DFT results

monoclinic Ga₄PAsSb₂ (No. 8), +1.6% biaxial strain in the (001) plane by GW (G0W0 from PBE) (remark: doubtful: the step to a band edge, which was taken from another method's bands, may not hold here) → calculated band gap Eg 0.8 eV
W2MoCrC4 (Pmm2), Pmm2 order with 44% unlike pairs by SCAN → calculated band gap Eg 0.0 eV
trigonal ordered Ge₀.₂₅Si₀.₇₅O₂ (No. 150), P321 order with 50% unlike pairs by HSE06@PBE → calculated band gap Eg 6.6 eV
rock-salt NaF (Fm-3m), +1% biaxial strain in the (111) plane by GW (G0W0 from PBE) → calculated band gap Eg 10.3 eV [experimental value: unstrained NaF (NaCl structure, Fm-3m): band gap 11.6 eV]
monoclinic NiFe₄ (No. 12), +3% biaxial strain in the (100) plane by DFT-r2SCAN → calculated band gap Eg 0.0 eV
CdGeSb2Te5 (P3m1), -1% biaxial strain in the (0001) plane by DFT (LDA) (remark: doubtful: so small a gap may close between the k-points) → calculated band gap Eg 0.0 eV
monoclinic SrPSe₃ (No. 14), +1.5% biaxial strain in the (001) plane, other dimensions held by DFT-PBEsol → calculated band gap Eg 2.1 eV
orthorhombic ordered Sn₀.₅Ge₀.₅Se (No. 26) by HSE06@PBE → calculated band gap Eg 1.1 eV
monoclinic ordered SnS₀.₂₅Se₀.₇₅ (No. 6), at 6 GPa by GW (G0W0 from PBE) (remark: doubtful: the step to a band edge, which was taken from another method's bands, may not hold here) → calculated band gap Eg 0.2 eV [experimental value: SnS0.25Se0.75 (alloy, Pnma) at ambient pressure: band gap 0.99 eV (77 K)]
Y2S2Te (I41md) by HSE06@PBE → calculated band gap Eg 2.8 eV
spinel Rh₂MgO₄, -3% uniaxial strain along [001], other dimensions held by HSE06@PBE (remark: doubtful: the step to a band edge, which was taken from another method's bands, may not hold here) → calculated band gap Eg 2.9 eV
trigonal Sn₂MgCaSrBaO₈ (No. 156) by HSE06@PBE → calculated band gap Eg 3.7 eV
trigonal GeSi₂ (No. 164) by GW (G0W0 from PBE) → calculated band gap Eg 0.8 eV
monoclinic VBiCs₂O₄ (No. 5) by DFT-HSE06 → calculated band gap Eg 2.1 eV
rhombohedral PbInTe (No. 166), at 3 GPa by DFT-r2SCAN → calculated band gap Eg 0.0 eV
orthorhombic ordered W₀.₂₅Mo₀.₇₅Se₂ (No. 25), +1.5% biaxial strain in the (010) plane, other dimensions held by r2SCAN+rVV10 → calculated band gap Eg 0.9 eV
orthorhombic PtCoW₂ (No. 25), at 8 GPa by DFT-PBEsol → calculated band gap Eg 0.0 eV
orthorhombic CdPb₃Te₄ (No. 74) by DFT-HSE06 → calculated band gap Eg 0.5 eV
orthorhombic SnHfO₄ (No. 65) by DFT-HSE06 → calculated band gap Eg 4.0 eV
hexagonal ordered Sn₀.₅Si₀.₅C (No. 186), -1.5% uniaxial strain along [0001], other dimensions held by DFT (LDA) → calculated band gap Eg 1.2 eV
trigonal ordered InP₀.₂₅As₀.₇₅ (No. 156) by DFT (LDA) → calculated band gap Eg 0.0 eV
monoclinic Ga₂In₄P₃As₃ (No. 8), -1.5% biaxial strain in the (001) plane by SCAN → calculated band gap Eg 0.6 eV
zinc blende Si₀.₅Sn₀.₅ by GW (G0W0 from PBE) → calculated band gap Eg 0.8 eV
monoclinic TiZr₂GeO₈ (No. 8), at 15 GPa by DFT-r2SCAN → calculated band gap Eg 3.9 eV
monoclinic NbTaSc₂O₈ (No. 3), P2 order with 50% unlike pairs by DFT-r2SCAN → calculated band gap Eg 3.3 eV
SnGeSTe (R3m), -1.2% biaxial strain in the (0001) plane by rev-vdW-DF2 → calculated band gap Eg 0.4 eV
tetragonal barium indium tantalate (Ba₂InTaO₆) (No. 123) by TPSS → calculated band gap Eg 0.7 eV
orthorhombic disilicon dinitride oxide (Si₂N₂O) (No. 36) by GW (G0W0 from PBEsol) → calculated band gap Eg 7.1 eV
rhombohedral ordered Sc₀.₅Al₀.₅N (No. 166), +1.2% biaxial strain in the (10-10) plane by DFT-r2SCAN → calculated band gap Eg 1.0 eV
trigonal GaCuSSe (No. 156), +1% biaxial strain in the (11-20) plane by rVV10 → calculated band gap Eg 0.0 eV [experimental value: unstrained GaCuSSe (I-42d): optical gap 1.92 eV (absorption)]
orthorhombic Ga₂Ag₂SeTe₃ (No. 25), at 4.5 GPa by DFT-PBEsol → calculated band gap Eg 0.0 eV
spinel titanium disulfide, -0.75% biaxial strain in the (001) plane by DFT-PBEsol → calculated band gap Eg 0.0 eV [experimental value: unstrained TiS2 (C6, P-3m1): optical gap 0.7 eV (298 K, Ti1+xS2, x near 0)]